DFT results

We ran CHGNet 0.3.0 (machine-learned potential) on TiNbMo₂O₆ (R3) (remark: doubtful: it relaxed to a cell whose proportions differ from the given one's by over 8%) and found that its lowest optical-branch frequency at the BZ center (negative for an imaginary mode) is 111.2 cm^-1.
We ran evGW0@r2SCAN on Sr₂Sb₂O₂S₃ (C2/m) and found that its calculated E_g^dir is 2.106 eV. Experiment gives Sr2Sb2O2S3 (P21/c) a band gap of 2.44 eV (powder, diffuse reflectance).
When In₂Al₅As₇ (I-4m2) is calculated with r²SCAN (remark: without LO-TO splitting), the maximum zone-center phonon frequency (no LO-TO splitting) is 382 cm^-1.
When Cu₃Al₃SeS₅ (P31m) is calculated with r²SCAN, the highest phonon frequency at q = 0 for the cell used in the calculation is 519.6 cm^-1 and the alloy formation enthalpy from the P3m1 parent compounds CuAlSe₂ and CuAlS₂ is 12.53 meV atom⁻¹.
We ran PBEsol on Y₂BiO₂ (I4/mmm) (+2.4% biaxial strain in (100), no Poisson relaxation) and found that its electronic DOS in a window of about ±0.2 eV centered on the Fermi energy is 0.123 states/eV per atom and its ⟨σ_∥⟩ (tension positive) is 3.414 GPa.
We ran SevenNet-l3i5 (machine-learned potential) on Ca4MgSe5 (R-3m) and found that its volume per atom is 25.4 Å³ per atom.
We ran HSE06+D3(BJ) on Hf₃S₄Te₂ (C2/m) (-2% (100) biaxial strain) and found that its calculated VBM–CBM gap is 0.00 eV.
We ran r²SCAN on BaSrRhNiO₆ (F-43m) and found that its net spin moment is 0.50 μB per atom.
We ran HSE06 on Ta₂Ti₂MoP₅ (P-6m2) and found that its net spin moment is 0.17 μB per atom.
We ran rVV10 on Mo2SeTe3 (Pm) (-3% uniaxial strain along [100]) and found that its lowest optical-branch frequency at the BZ center (negative for an imaginary mode) is 93.87 cm^-1.
We ran r²SCAN on MgWO₄ (magnesium tungstate) (Cmcm) and found that its m_h* (harmonic average over directions) is 1.423 m₀.
When Ti2TaNb3 (P3m1) (on the lattice of Ti2TaW3) is calculated with HSE06, the calculated VBM–CBM gap is 0.00 eV.
We ran r²SCAN on In₆AsP₂Sb₃ (C2/m) and found that its formation energy from the elements is -0.07 eV/atom.
When ZnY₃N (Pmmm) is calculated with LDA, the formation energy from the elements is -0.91 eV/atom.
When Na₂BaSrBi₂ (P-4m2) is calculated with r2SCAN+D3(BJ), the formation energy from the elements is -0.87 eV/atom.
When Zn3Mg (P63/mmc) (on the lattice of Zn3Al) is calculated with r²SCAN, the average distance from each atom to its closest neighbor is 2.669 angstrom and the avg. NN distance at the Mg site (12 neighbors) is 2.772 angstrom.